orthorhombic CsNa2H2F (space group Immm, No. 71), (010) facet, 4.6 Å film by HISS+SOC (remark: doubtful: it includes the strain energy of another functional's geometry) -> surface energy 0.20 J/m2
monoclinic In2AlTeSe2 (space group Cm, No. 8) by r2SCAN+D4 -> computed band gap 1.25 eV
monoclinic Sn4GeSi9 (space group Cm, No. 8), O(i) (q = 0) defect, 42-atom cell by PBEsol (remark: doubtful: a reported test of magnetic order or of stability may not show what is said of it) -> density of states within about 0.4 eV of the Fermi level 0.139 states/eV per atom
MgCdZnSe3 (space group P3m1) by PBEsol (remark: without LO-TO splitting) -> top optical phonon 298 cm-1
scheelite-type ScVO4 (space group I41/a), (001) surface, 5.3 Å film by HSE06 -> mean distance to the nearest neighbour 1.759 Å, distance between the film's outermost nuclei 4.433 Å, shortest distance between two atoms 1.668 Å
cubic perovskite BaNbO3, Zr(Nb) defect, 25% Zr by LAK -> density of states within about 0.4 eV of the Fermi level 0.260 states/eV per atom
Mg4La2PtPd (space group Amm2), (010) surface, 4.3 Å film by HSE06 -> computed band gap 0.00 eV
cubic Mo3Zn2N (space group P4132, No. 213) by PBEsol -> volume 12.7 Å³/atom
tetragonal Ir2Co3 (space group I4/mmm, No. 139) by HSE06 -> net moment 1.29 μB/atom
rhombohedral Sn2Se3 (space group R-3c, No. 167), (10-11) facet, 8.7 Å film by PBEsol -> density of states within about 0.2 eV of the Fermi level 0.471 states/eV per atom
rhombohedral Rb2KAg3Sb2 (space group R-3m, No. 166), Na(K) defect, 1 in 4 by PET-MAD-S 1.6 (machine-learned potential) -> substitution energy 0.76 eV
La2CrO6 (space group C2/c), Cl substituting for O (site 3 of 3), 1 in 24 by AM05 (remark: doubtful) -> computed widest gap near the Fermi level 2.174 eV; vs experimental value: undoped La2CrO6 (C2/c): band gap 2.39 eV (powder, diffuse reflectance absorption edge)
tetragonal Ti2Co2Pd (space group P4/mbm, No. 127), (101) facet, 9.3 Å film by MACE-MPA-0 (machine-learned potential) -> surface energy 2.15 J/m2
orthorhombic InGa4As4Sb (space group Imm2, No. 44), (100) facet, 8.3 Å film by r2SCAN -> computed band gap 1.00 eV
NaCl-type ScS, Ga(Sc) defect, 1 in 16 by r2SCAN+SOC -> density of states within about 0.4 eV of the Fermi level 0.481 states/eV per atom
orthorhombic LaTaN2O (space group Pbcm, No. 57) by PBEsol -> lowest optical phonon at the zone centre (negative if imaginary) 31.38 cm⁻¹
rhombohedral Mg2Zn3S4Te (space group R3m, No. 160) by MACE-MPA-0+D3(BJ) (machine-learned potential) -> lowest optical phonon at the zone centre (negative if imaginary) 12.03 cm⁻¹
orthorhombic Au3In4Sb2 (space group Immm, No. 71), (010) facet, 9.4 Å film by r2SCAN -> surface energy 0.44 J/m2
TiTa2Mo (space group Immm), (010) surface, 9.2 Å film by EAM (force field) -> surface energy 1.88 J/m2
Sr3Rh8B6 (space group Fmmm), neutral Rh vacancy (site 3 of 3), 34-atom cell, from the pure elements by r2SCAN -> defect formation energy 2.82 eV
orthorhombic RuB2 by HSE06 -> volume 8.8 Å³/atom; vs experimental value: volume 8.97 Å³/atom (diffraction)
orthorhombic Sb2OS2 (space group Cmc21, No. 36), (100) facet, 5.8 Å film by rVV10 (remark: doubtful: the cells may differ in a second way, such as a distortion that only some of them made, so their differences needn't come from the stated change) -> ionization energy 5.23 eV
hexagonal Sn2SiGe (space group P63mc, No. 186) by MACE-MPA-0 (machine-learned potential) -> longitudinal speed of sound in a polycrystal 3.975 km/s, transverse speed of sound in a polycrystal 2.011 km/s, elastic Debye temperature 221.1 K
tetragonal Ta4AlGe (space group I422, No. 97) by HSE06 -> computed band gap 0.00 eV